[DD-r2SCANH] hexagonal delafossite YCuO2, substitutional Co impurity at the Cu site, on 1 of 8 sublattice sites: calculated largest E_g near the Fermi energy = 3.476 eV, calculated energy gap between occupied and unoccupied states = 3.476 eV, total magnetization of the cell = 2 μB, largest local magnetic moment (spin contribution) = 2.026 μB [expt.: undoped YCuO2 (phase not stated): optical gap 3.5 eV]
[HSE06] chalcopyrite CdSiAs2 [I-42d], Mo substituting for Cd, 25% Mo: calculated largest E_g near the Fermi energy = 0.607 eV, calculated energy gap between occupied and unoccupied states = 0.607 eV [expt.: undoped CdSiAs2 (I-42d): band gap 1.6 eV]
[B3PW91] ScAlN2 (scandium aluminum nitride) [P3m1], substitutional Sn impurity at the Al site (site 1 of 2), on 1 of 8 sublattice sites: calculated largest E_g near the Fermi energy = 3.842 eV, calculated energy gap between occupied and unoccupied states = 0.000 eV
[HISS] MgCd6ZnSe8 (magnesium cadmium zinc selenide) [I-4m2], substitutional S impurity at the Se site (next to 3 Cd and 1 Mg), on 1 of 16 sublattice sites: calculated largest E_g near the Fermi energy = 2.231 eV, calculated energy gap between occupied and unoccupied states = 2.231 eV
[HSE06] BaNiO3 (barium nickel oxide) [P6_3mc], substitutional Hf impurity at the Ni site, on 1 of 6 sublattice sites: calculated largest E_g near the Fermi energy = 3.323 eV, calculated energy gap between occupied and unoccupied states = 3.323 eV
[HSE06] CaAl2O4 (calcium aluminum oxide) [P2_1/m], substitutional Zr impurity at the Ca site, on 1 of 4 sublattice sites: calculated largest E_g near the Fermi energy = 4.380 eV, calculated energy gap between occupied and unoccupied states = 1.595 eV, total magnetization of the cell = 2 μB, largest local magnetic moment (spin contribution) = 1.208 μB
[CAM-B3LYP] Cd5HgS3Se3 [Cm]: calculated largest E_g near the Fermi energy = 4.171 eV, calculated energy gap between occupied and unoccupied states = 4.171 eV
[DD-RSH-CAM] montebrasite (LiHAlPO5), substitutional Sb impurity at the P site, on 1 of 4 sublattice sites: calculated largest E_g near the Fermi energy = 8.682 eV, calculated energy gap between occupied and unoccupied states = 8.682 eV
[HSE06] RbH2SeI [Pmma], substitutional K impurity at the Rb site, on 1 of 8 sublattice sites: calculated largest E_g near the Fermi energy = 4.526 eV, calculated energy gap between occupied and unoccupied states = 4.526 eV
[LDA] YGaI4 (yttrium gallium iodide) [C2/m]: calculated largest E_g near the Fermi energy = 1.058 eV, calculated energy gap between occupied and unoccupied states = 1.058 eV
[r2SCAN+D3(BJ)-ATM] 2H-CuAlO2, substitutional Li impurity at the Cu site, on 1 of 8 sublattice sites: calculated largest E_g near the Fermi energy = 2.288 eV, calculated energy gap between occupied and unoccupied states = 2.288 eV
[GW (G₀W₀@r2SCAN)] Cs2PdS2 [Immm], P substituting for S, 1 in 14: calculated largest E_g near the Fermi energy = 1.298 eV, calculated energy gap between occupied and unoccupied states = 1.298 eV
[HSE06+D3(BJ)] SiP [P-3m1], neutral P monovacancy, 36-atom simulation cell: calculated largest E_g near the Fermi energy = 0.220 eV, calculated energy gap between occupied and unoccupied states = 0.000 eV [expt.: undoped SiP (Cmc21): band gap 1.71 eV]
[r2SCAN] Si3CGe2 [C222_1], substitutional B impurity at the C site, on 1 of 4 sublattice sites: calculated largest E_g near the Fermi energy = 0.343 eV, calculated energy gap between occupied and unoccupied states = 0.000 eV
[HSE06] MgCd2S2Se [Imm2], Sb substituting for Se, 1 in 5: calculated largest E_g near the Fermi energy = 0.991 eV, calculated energy gap between occupied and unoccupied states = 0.991 eV, total magnetization of the cell = 1 μB, largest local magnetic moment (spin contribution) = 0.319 μB
[HSEsol] KNaS (potassium sodium sulfide) [Pnma]: calculated largest E_g near the Fermi energy = 3.610 eV, calculated energy gap between occupied and unoccupied states = 3.610 eV